Simulation summary

PBE run on theta-Al2O3, (110) slab, 5.7 Å thin film finished: ionization energy = 7.13 eV
PET-MAD-S 1.6 (machine-learned potential) run on SnSe2 in Fd-3m finished: volume = 27.0 Å³/atom; vs experimental value: SnSe2 (P-3m1): volume 25.73 Å³/atom (diffraction)
r²SCAN run on Ti5CN4 in R-3m finished: density of states within about 0.4 eV of the Fermi level = 0.380 states/eV per atom
MACE-MPA-0 (machine-learned potential) run on RhIrO4 in Cmmm finished: lowest optical phonon at the zone centre (negative if imaginary) = 114.9 cm⁻¹
PBE+D3(BJ) run on NbMoSe4 in Cm, 2D sheet, 1L nanosheet finished: mean distance to the nearest neighbour = 2.554 Å, height between the outermost atoms = 3.384 Å, lattice constant a = 3.364 Å, lattice constant b = 5.830 Å
r²SCAN run on SnO2 in P3121, (10-10) slab, 7.6 Å thin film finished: ionization energy = 7.23 eV; vs experimental value: SnO2 (P42/mnm): ionisation energy 8.6 eV
PBE+D3(BJ) run on NbSn2S6 in P-3m1, As dopant on a S site (site 3 of 3), 1 of 24 replaced finished: density of states within about 0.4 eV of the Fermi level = 0.216 states/eV per atom
GFN1-xTB (tight binding) run on In7P5As2 in R3m finished: shear modulus (Hill average) = 20.87 GPa, Young's modulus (Hill average) = 56.37 GPa, elastic constant C11 = 95.06 GPa, elastic constant C12 = 48.83 GPa, elastic constant C13 = 43.66 GPa, elastic constant C33 = 103.0 GPa
PBE run on zincblende GaN in F-43m, (110) slab, 9.5 Å thin film finished: ionization energy = 5.74 eV; vs experimental value: GaN (P63mc): ionisation energy 7.5 eV (p-type; sum of electron affinity and band gap)
PBE run on SnSi4C5 in P3m1, neutral Si vacancy (site 2 of 4), 30-atom cell finished: mean outward shift of the defect site's first shell of neighbours = 0.350 Å, largest shift of a host atom = 0.407 Å
SevenNet-0 (machine-learned potential) run on MgSnN2 in R3m, O dopant on a N site (next to 3 Mg and 1 Sn), 1 of 14 replaced finished: substitution energy = -3.96 eV
PBEsol run on MoN in P63/mmc, (10-10) surface, 4.9 Å film finished: theoretical band gap = 0.00 eV; vs experimental value: bulk MoN (hexagonal, ordered, P63mc): band gap 0 eV (a metal, no gap)
PBEsol run on MoFe2B4 in Immm, (001) slab, 6.3 Å thin film finished: net magnetic moment = 0.45 μB/atom
LDA run on HfSeS in P3m1, sheet, 2 layers finished: theoretical band gap = 0.51 eV
PBEsol run on Al2In2Sb3N in Cmm2 finished: formation energy = -0.03 eV/atom
PBEsol run on calcite-type GaBO3, neutral O monovacancy, 40-atom cell, chemical potentials of the pure elements finished: formation energy = 6.00 eV
optB86b-vdW run on lautite (CuAsS), (010) slab, 7.5 Å thin film (remark: doubtful: it includes the strain energy of another functional's geometry) finished: surface energy = 0.59 J/m2
PET-MAD-S 1.6 (machine-learned potential) run on GaP in R-3m, (0001) slab, 6.4 Å thin film finished: surface energy = 0.95 J/m2; vs experimental value: GaP (F-43m): surface energy 0.94 J/m² ((110) face, fracture energy, fracture experiments)
PBE run on rocksalt ScSe in Fm-3m, (001) slab, 13.5 Å thin film (remark: doubtful: it includes the strain energy of another functional's geometry) finished: surface energy = 0.25 J/m2
PBEsol run on OsSb2, (100) surface slab, approx. thickness 9 Å, As instead of the outermost Sb finished: work function = 4.90 eV
PET-OMat-S (machine-learned potential) run on rock-salt MgS in Fm-3m finished: volume = 17.8 Å³/atom; vs experimental value: volume 17.61 Å³/atom (diffraction)
PBEsol run on Li4Cu2AgAl in R-3m, (11-20) surface, 8.5 Å film finished: density of states within about 0.2 eV of the Fermi level = 0.388 states/eV per atom
MACE-MPA-0 (machine-learned potential) run on CoAg in P-6m2 finished: bulk modulus = 135 GPa
PBEsol run on Y2O3 in R-3c, (0001) slab, 12.7 Å thin film finished: ionization energy = 3.49 eV
PBEsol run on Nb2W2Te3Se5, 2D sheet finished: mean distance to the nearest neighbour = 2.583 Å, height between the outermost atoms = 3.964 Å, lattice constant a = 6.741 Å, lattice constant b = 6.790 Å, mean distance from Se to its 3 nearest neighbours = 2.559 Å, mean distance from Te to its 3 nearest neighbours = 2.759 Å
PBEsol run on cubic perovskite LiBaF3, Zn dopant on a Li site, 1 of 8 replaced finished: substitution energy = 5.94 eV
r2SCAN+D3(BJ) run on InGaSeTe in R3m, I dopant on a Te site, 1 of 7 replaced finished: substitution energy = 1.07 eV
PET-OMat-S (machine-learned potential) run on Pt2NiCd in C2/m, (010) slab, 5.5 Å thin film finished: surface energy = 1.50 J/m2
PBE run on Ti4Ni4SiGe3 in Pm finished: density = 6.721 g/cm³, mean distance to the nearest neighbour = 2.437 Å, lattice constant a = 6.241 Å, lattice constant b = 3.729 Å, lattice constant c = 7.137 Å, β of the conventional cell = 90.27 °
HSE06@PBE run on SnSiO4 in C2221, (110) surface, 15.3 Å film finished: electron affinity = 5.20 eV
PBE run on ZrSiC2 in R3m finished: mean electron effective mass = 0.49 m_e
PBE+D3(BJ) run on Ga2TeSe in Cm finished: theoretical band gap = 0.00 eV; vs experimental value: GaTe0.5Se0.5 (alloy, monoclinic, C2/m): band gap 1.8 eV (nanostructure, photoluminescence)